monoclinic Mo4O11: theory against experiment

### Volume
| source | value | notes |
|---|---|---|
| r2SCAN meta-GGA | 14.96 Å³/atom | calculated |
| measured | 14.87 Å³/atom | diffraction |

### Formation energy
| source | value | notes |
|---|---|---|
| r2SCAN meta-GGA | -2.113 eV/atom | calculated |
| measured | -2834 kJ/mol, or -1.9579 eV/atom | formation enthalpy, mP60, single crystal, 298.15 K, derived from peritectic phase equilibrium |